First-principles data

Pd4InGe in Pmc21, (130) surface by DFT (r2SCAN) → E_vac − EF 4.71 eV
thulium lead carbide (Tm3PbC) in Pm-3m by Meep, on r2SCAN → wire grid polarizer contrast ratio at 193 nm 9.0 dB, wire grid polarizer transmission (193 nm) 25 %
Ba(BF4)2 in C2/m by the Bethe-Salpeter equation for an X-ray absorption spectrum (on r2SCAN's bands) (remark: at one of F's 3 sites) → Bethe–Salpeter F 1s photoabsorption cross section at the lowest-energy peak 1.99 Mb
bismuth indium sulfide (BiInS) in C2/m, (100) slab by r2SCAN+rVV10 → surface energy per unit area 0.18 J m-2
cobalt zinc silicide (Co2ZnSi) in P4/mmm, (110) slab by DFT (r2SCAN) → surface energy per unit area 1.96 J m-2
rhombohedral NdOF by BSE on r2SCAN → F K-edge linear dichroism 0.98 Mb, Bethe-Salpeter exciton binding energy Eb of the first F 1s absorption peak 0.8 eV
ordered Zr0.25Ti0.75N in Cmmm by Meep, on r2SCAN → dense-line contrast of the mask 98.9 %, mask ΔBF between two pitches 6.7 nm
Mo-Ru compound Mo4Ru in R-3m, (11-26) slab by DFT (r2SCAN) → E_vac − EF 4.04 eV
CdIn3AsTe4 in P1 by r2SCAN+rVV10 → static εr 12.3
TiPN3 in C2/c by DFT (r2SCAN) → bulk elastic modulus 233 GPa
Ga4GeSb2Te in I-42m, temperature: 300, mass of: Te, mass: 79.0 by Boltzmann equation in r2SCAN+rVV10, with Te's mass set to 79 → off-diagonal share of the phonon thermal conductivity at room temperature from r2SCAN Boltzmann transport with one atomic species assigned a different mass 0.73 %, 4-phonon to total scattering rate ratio τ_4ph⁻¹/τ_tot⁻¹ for heat-carrying modes with one element's mass rescaled (phonon BTE, r2SCAN, 300 K) 11.0 %, κ-weighted median phonon MFP at room temperature with mass substitution on one element (Boltzmann transport, r2SCAN meta-GGA) 132.4 nm, lattice thermal conductivity along the a axis at room temperature from the Boltzmann transport equation in r2SCAN with the atomic mass of one element changed 13.52 W m⁻¹ K⁻¹, phonon thermal conductivity along the b axis at room temperature from r²SCAN Boltzmann transport calculations with the mass of one atomic species modified 13.52 W m⁻¹ K⁻¹, κL along c at room temperature (r2SCAN BTE, mass of one atomic species changed) 12.07 W m⁻¹ K⁻¹
zirconium titanium nitride (ZrTi2N) in Cmmm, pH: 7 by a Pourbaix diagram (r2SCAN, with tabulated energies of ions and oxides) → energy above the Pourbaix hull at pH = 7 and E = 1.23 V 6.51 eV atom⁻¹, fraction of non-O, non-H atoms dissolved or released as gas at pH 7 and 1.23 V 25 %, volume of oxygen-bearing solid decomposition products relative to the original volume at 1.23 V and pH 7 1.6
Zr-Ni-Al compound Zr2NiAl3 in R-3m, (12-32) slab by DFT (r2SCAN) → E_vac − EF 3.90 eV
hafnium copper germanide (Hf2CuGe4) in Cmcm, (041) slab by DFT (r2SCAN) → surface energy per unit area 1.44 J m-2
nickel osmium fluoride (NiOsF6) in R-3 by Meep, on r2SCAN with the gap of HSE06 → wire grid polarizer contrast ratio at 248 nm 7.8 dB, wire grid polarizer transmission (248 nm) 58 %
strontium neodymium tantalum oxide (Sr2NdTaO6) in P2_1/c by DFT (r2SCAN) → enthalpy of formation -3.37 eV atom⁻¹